Simulation summary

HSE06@PBE predicts that trigonal Al1 Ga1 N2 (space group P3m1) has a calculated largest Eg near the Fermi energy of 4.218 eV and a calculated electronic gap between occupied and empty levels of 4.218 eV.

DFT-PBE predicts that the orthorhombic Co1 Fe1 (010) surface (space group Amm2) (thickness t = 8.0 Å) has a magnetic moment of 2.23 Bohr magnetons per atom.

PBE+D3(BJ) gives a 2D slab of monoclinic Ni1 P1 S3 (space group C2/m) (1-layer-thick film) (remark: not the ground state) a cleaving energy of 0.37 J/m^2.

DFT-PBE gives the cubic Co1 Si1 V1 (110) surface (space group F-43m) (thickness t = 9.6 Å) a surface formation energy of 2.69 J/m^2.

MACE-MPA-0+D3(BJ) (machine-learned potential) predicts that InGaSTe (space group Pmn21) has an E_f of -0.37 eV atom⁻¹.

optB88-vdW predicts that HfZr2SnO8 (space group P-1) has a me* of 0.56 m_e.

DFT (LDA) predicts that tetragonal Mo1 Nb1 O4 (space group P-42_1m) has an average volume per atom of 11.1 Å3/atom.

DFT-PBE predicts that the orthorhombic Ge1 O4 Sn1 (010) surface (space group Cmmm) (thickness t = 10.0 Å) has a surface formation energy of 1.00 J/m^2.

PBE+D3(BJ) predicts that tetragonal Bi3 Br4 O4 Sb1 (space group I4mm) has a crystal density of 7.582 g/cm3, an average nearest-neighbor distance of 2.558 Å, a cell parameter a of 5.518 Å, a lattice parameter c of 16.29 Å, a mean bond length at the Bi site for 4-fold coordination of 2.358 Å and a mean bond length at the Sb site for 4-fold coordination of 2.212 Å.

PBE+D3(BJ) predicts that a sheet of SnGeSe4 (space group P2/m) (2 layers) (remark: doubtful) has a DOS within ~0.2 eV of EF of 0.105 states/eV per atom.

MACE-MPA-0 (machine-learned potential) gives V_N^0 (site 2 of 2) in trigonal As1 Ga2 N1 (space group P3m1) (32-atom supercell, elemental reference states) a formation energy E_f of 1.72 eV.

DFT-PBE gives Zr5Al2C3 (space group C2/m) a DOS within ~0.4 eV of EF of 0.347 states/eV per atom.

DFT-PBE gives Cd_Ga (site 2 of 2) in rhombohedral Al1 As5 Ga2 In2 (space group R3m) (site fraction 1/8) a cell parameter a of 4.189 Å, a lattice parameter c of 51.67 Å, a mean dopant–neighbour distance over the 4 closest atoms of 2.640 Å and a change in cell volume per atom of 0.715 %.

DFT-PBE gives HfZrCN (space group P3m1) a DOS within ~0.4 eV of EF of 0.315 states/eV per atom, an isotropic shear modulus μ (Hill approximation) of 141.6 GPa, a VRH Young's modulus of 353.3 GPa, an elastic constant C11 of 454.2 GPa, an elastic constant C12 of 147.7 GPa and an elastic constant C13 of 91.08 GPa.

DFT-r2SCAN predicts that NbSiAs (space group P4/nmm) has a cell parameter a of 3.503 Å and a lattice parameter c of 7.916 Å. As measured, NbSiAs (P4/nmm) has a = 3.491, c = 7.899 Å.

PET-MAD-S 1.6 (machine-learned potential) predicts that Ga_Te^0 in tetragonal Bi1 Ga1 Te2 Zr2 (space group P-4m2) (24-atom supercell, elemental reference states) has a formation energy E_f of 1.55 eV.

DFT-HSE06 predicts that Te_i^0 in rhombohedral Bi1 Sb1 Sn1 Te4 (space group R3m) (28-atom host supercell) has a calculated largest Eg near the Fermi energy of 0.262 eV and a calculated electronic gap between occupied and empty levels of 0.262 eV.

r²SCAN+rVV10 gives orthorhombic Co1 Ir1 Ni1 Si6 (space group Imm2) an E_f of -0.46 eV atom⁻¹.

DFT-PBEsol predicts that trigonal Ge1 Si1 Sn2 (space group P3m1) (remark: without LO-TO splitting) has a highest optical phonon frequency at Γ of 324 1/cm.

HSE06@PBE predicts that V_Se^0 (site 1 of 3) in trigonal Cd4 Se3 Te1 (space group P3m1) (32-atom host supercell) has a calculated largest Eg near the Fermi energy of 1.136 eV and a calculated electronic gap between occupied and empty levels of 1.136 eV.

DFT (LDA) gives Zr_Ti in monoclinic Cl8 Hf1 Ti1 (space group P2) (site fraction 1/4) (remark: doubtful: it includes the strain energy of another functional's geometry) a substitution energy E_sub of -1.02 eV.

DFT-PBEsol predicts that tetragonal N2 Nb1 Zr1 (space group P4/mmm) has a DOS within ~0.4 eV of EF of 0.432 states/eV per atom.

DFT (LDA) predicts that the MnP-type PdSi (001) surface (space group Pnma) (thickness t = 12.1 Å) has an average nearest-neighbor distance of 2.402 Å, an extent of the slab's atomic coordinates along the surface normal of 10.86 Å and a separation of the closest pair of atoms of 2.390 Å.

DFT-PBE gives a neutral Al-on-Ga antisite in GaAl3O6 (space group R3) (40-atom cell) an average outward movement of the atoms coordinating the defect site of -0.057 Å and a largest host-atom relaxation distance of 0.072 Å.

DFT-PBEsol gives a 2D slab of Mo1 Se1 Te1 (remark: doubtful) an ionization potential of 5.55 eV.

DFT-r2SCAN gives Sn_In in InSb-I (site fraction 1/16) a calculated electronic gap between occupied and empty levels of 0.000 eV.

DFT-PBE predicts that the (11-20) surface of Ge3C (space group P3m1) (3.6 Å film) has a work function Φ of 4.32 eV.

DFT-r2SCAN predicts that Sn_Al in orthorhombic Al2 La1 O6 Sc1 (space group Imm2) (site fraction 1/8) has a total magnetization of the cell of 1 μB and a largest local magnetic moment (spin contribution) of 0.456 μB.

DFT (LDA) predicts that the WC-type MoN (11-20) surface (thickness t = 10.0 Å) (remark: doubtful: it includes the strain energy of another functional's geometry) has a surface formation energy of 2.45 J/m^2.

DFT-PBE gives V_Mg^0 (8-fold site) in tetragonal Mg2 Sr3 Zr3 (space group P-4m2) (32-atom host supercell) an average outward movement of the atoms coordinating the defect site of -0.129 Å and a largest host-atom relaxation distance of 0.776 Å.

DFT-PBEsol predicts that a (010) film of PbBi (about 13 Å thick (on the ordered crystal's own axes)) has a cell parameter a of 3.390 Å, a cell length b of 8.257 Å, an average nearest-neighbor distance of 3.189 Å and a thickness between the outermost atoms of 11.29 Å.

DFT-PBE gives the tetragonal Al1 Cu1 Te2 (110) surface (space group I-42d) (thickness t = 6.4 Å) an E_vac − E_CBM of 4.67 eV.